Within MACE-MPA-0 (machine-learned potential), Cu₇InO₄ (space group #12) ((001) plane strained biaxially by +2.4%) is found to have a volume of 14.6 Å³/atom.
Within GGA-PBEsol, B1 ZrC (20 GPa) is found to have a volume of 11.8 Å³/atom. As measured, ZrC (Fm-3m) at ambient pressure has a volume of 12.98 Å³/atom (298 K, diffraction).
In₃N₂As (space group #119) was studied in PET-OMAD-S (machine-learned potential), where its elastic constant C44 equals 40.34 GPa, its Poisson's ratio (Hill average) equals 0.361, its Vickers hardness (empirical estimate) equals 4.422 GPa, its longitudinal speed of sound in a polycrystal equals 4.556 km/s, its transverse speed of sound in a polycrystal equals 2.127 km/s and its elastic Debye temperature equals 266.6 K.
In2AlGaO6 (space group Cm) (+4.5% biaxial strain in the (100) plane) was studied in GGA-PBEsol, where its energy relative to the unstrained cell equals 23.88 meV/atom and its mean in-plane stress, positive in tension equals 7.205 GPa.
TiSeTe (space group #187) ((0001) plane strained biaxially by -1.5%) was studied in rev-vdW-DF2, where its density of states within about 0.2 eV of the Fermi level equals 0.651 states/eV per atom, its energy relative to the unstrained cell equals 3.506 meV/atom and its mean in-plane stress, positive in tension equals -1.414 GPa.
Fe₂Ti (space group #12) was studied in GGA-PBEsol (remark: not the ground state), where its density of states within about 0.4 eV of the Fermi level equals 1.526 states/eV per atom and its largest spin moment on one atom equals 1.380 μB. Experiment gives Fe2Ti (P63/mmc) an ordered moment of 1.4 μB (for Fe, the largest, on the 6h site, at 4 K).
rock-salt SnAs (space group Fm-3m) was studied in r²SCAN, where its density of states within about 0.2 eV of the Fermi level equals 0.301 states/eV per atom and its mean Fermi velocity equals 15.36 10⁵ m/s.
Mo₄SSe₆Te (space group #6) was studied in PBE+D3(BJ), where its formation energy equals -0.66 eV/atom.